Simulation summary

1. P₂Rb₄Zn (R-3m, #166): HISS calculated Eg (direct) 1.769 eV, hole eff. mass (directional harmonic avg.) 1.939 mₑ
2. Al₂Ga₃N₅ (I-4m2, #119), at 6 GPa: r2SCANh calculated Eg (direct) 3.888 eV; vs measured: Al0.4Ga0.6N (alloy, wurtzite, P63mc): band gap = 4.22 eV (film, 295 K, optical transmission)
3. Cd₂STe (Pmn2₁, #31), at 1 GPa: DFT-HSE06 calculated Eg (direct) 1.267 eV
4. Cd4SSe3 (Pm): GW (G0W0 from HSE06) calculated Eg (direct) 1.758 eV
5. Al₂As₅Ga₂In (I-4m2, #119), +3% uniaxial strain along [110]: DFT-HSE06 calculated Eg (direct) 1.268 eV, ΔE vs. the undeformed cell 5.273 meV/atom, uniaxial stress (tension positive) 2.414 GPa
6. S₄Te₃Y₄ (C2/m, #12): LAK calculated Eg (direct) 1.886 eV
7. CaO₃ (Aea2, #41): DFT-HSE06 calculated Eg (direct) 4.689 eV
8. AlGa₂N₅Sc₂ (R3m, #160), at 9 GPa: DFT-PBEsol calculated Eg (direct) 1.335 eV
9. CsLi₂O₄RbZn₂ (C222, #21), -2% uniaxial strain along [001]: DFT-PBEsol calculated Eg (direct) 2.455 eV
10. PbI₂ (lead diiodide) (Pnma, #62): DD-RSH-CAM calculated Eg (direct) 3.367 eV; vs measured: PbI2 (P-3m1): band gap = 2.4 eV
11. AsCaMg₂N (P4/mmm, #123): mTASK calculated Eg (direct) 1.442 eV
12. Zn3Ga2Se6 (R3), +2% uniaxial strain along [0001]: DD-r2SCANH calculated Eg (direct) 2.602 eV
13. SnC (tin carbide) (P4₂/mnm, #136): DD-RSH-CAM calculated Eg (direct) 1.640 eV
14. AtBe₂P (I-42d, #122): DFT-PBEsol calculated Eg (direct) 1.228 eV
15. double perovskite GeLa₂MgO₆, +1% uniaxial strain along [11-20]: DFT-HSE06 (remark: doubtful: the cells may differ in a second way, such as a distortion that only some of them made, so their differences needn't come from the stated change) calculated Eg (direct) 5.614 eV, ΔE vs. the undeformed cell 0.681 meV/atom
16. S₇Se₃Sn₃Ti₂ (P3m1, #156): PBE0-1/3+SOC calculated Eg (direct) 1.964 eV